Computed values

Zr3Co2PdAl3 (P31m, trigonal), neutral antisite aluminum on the cobalt sublattice (Al_Co), 27-atom cell; r²SCAN; mean outward relaxation of the nearest neighbours around the defect: 0.097 Å; maximum change in position of a host atom: 0.149 Å
RbBeCl3 (Cmc2_1, orthorhombic), neutral hydrogen in an interstitial position (H_i), 30-atom cell; GGA-PBEsol; total spin moment per cell: 1 μ_B; largest on-site spin moment: 0.220 μ_B
magnesium tantalate (C2/m, monoclinic); rSCAN (remark: doubtful); electron band mass: 1.65 m₀
Y3RhZn2 (P4/mmm, tetragonal), neutral antisite zinc on the yttrium sublattice (Zn_Y) (14-fold site), 24-atom cell; MS1; DOS within ~0.4 eV of E_F: 0.648 states/eV per atom
ordered PbS0.5Te0.5 (C2/m, monoclinic), (0 0 1) slab, 7.2 Å film; r²SCAN; IP: 4.09 eV
MgIrZn2 (I-4m2, tetragonal); PET-MAD-S 1.6 (machine-learned potential) (remark: without LO-TO splitting); ω_max(Γ): 320 cm⁻¹
Pt3TeSe5, bismuth-on-tellurium substitution (Bi_Te) in a sheet, 1 in 4; HSE (remark: doubtful: it includes the strain energy of another functional's geometry); substitution energy E_sub: 1.17 eV
AgBSe2 (I-42d, tetragonal), (1 1 0) slab, 8.0 Å film; HSE; E_vac − E_CBM: 3.35 eV
Mg2PdSn2 (I4_1/amd, tetragonal), (0 0 1) slab, 14.7 Å film; r²SCAN; average nearest-neighbor distance: 2.748 Å; film thickness (nucleus to nucleus): 13.00 Å; shortest interatomic distance: 2.687 Å
Ni3Sn (I4/mmm), (100) surface, 3.8 Å film; r2SCAN+rVV10; calculated electronic band gap: 0.00 eV [experimental value: bulk Ni3Sn (P63/mmc): band gap 0 eV (a metal, no gap)]
Pd3Cd4 (Immm, orthorhombic); PET-OMat-S (machine-learned potential); ΔE_f: -0.35 eV/atom
MgYPdAg (F-43m, cubic), (1 1 0) slab, 12.0 Å film; r²SCAN; average nearest-neighbor distance: 2.851 Å; film thickness (nucleus to nucleus): 9.822 Å; shortest interatomic distance: 2.741 Å
ScTi3In3 (P6_3/m, hexagonal); r²SCAN; a-axis length: 8.257 Å; lattice parameter c: 4.726 Å; calculated density: 6.344 g/cm^3; average nearest-neighbor distance: 2.825 Å; shortest interatomic distance: 2.789 Å
α-lead dioxide, gadolinium-on-lead substitution (Gd_Pb), 1 in 8; GGA-PBEsol; total spin moment per cell: 6 μ_B; largest on-site spin moment: 6.757 μ_B
ScBi4SbTe9 (Cm, monoclinic), two-dimensional structure, 2 layers; HSE06+D3(BJ); calculated minimum direct band gap: 1.178 eV
ordered Mg0.25Cd0.125Zn0.625O (R3m, rhombohedral); HSE; calculated widest band gap in the vicinity of the Fermi level: 1.774 eV; calculated occupied-unoccupied gap: 1.774 eV
Ti2NbMo3N6 (R3, rhombohedral), carbon-on-nitrogen substitution (C_N) (site 1 of 2), 1 in 24; r2SCAN+SOC (remark: doubtful: it includes the strain energy of another functional's geometry); substitution energy E_sub: 1.39 eV
BaZrN2 (P4/nmm, tetragonal), (1 0 0) slab, 4.1 Å film; HSE12s; E_vac − E_CBM: 1.22 eV
thallium nitrite (P3_121, trigonal); r²SCAN; ΔE_f: -0.43 eV/atom [experimental value: TlNO2 (cubic, Pm-3m): formation enthalpy -142 kJ/mol (298 K)]
YPt2Cu (I4/mmm, tetragonal), (1 0 0) slab, 6.1 Å film; HSE03 (remark: doubtful); DOS within ~0.2 eV of E_F: 0.374 states/eV per atom
FrLiPo (P4/nmm, tetragonal), (1 0 0) slab, 7.7 Å film; r²SCAN; IP: 3.91 eV
AuAgF5 (C2/c, monoclinic); r2SCAN+D3(BJ); a-axis length: 6.314 Å; unit cell dimension b: 7.306 Å; lattice parameter c: 7.976 Å
IrAl3 (P6_3/mmc, hexagonal); vdW-DF-cx; DOS within ~0.4 eV of E_F: 0.226 states/eV per atom
protactinium dioxide (Fm-3m, cubic), (1 1 0) slab, 9.5 Å film; r2SCAN-L; calculated electronic band gap: 0.00 eV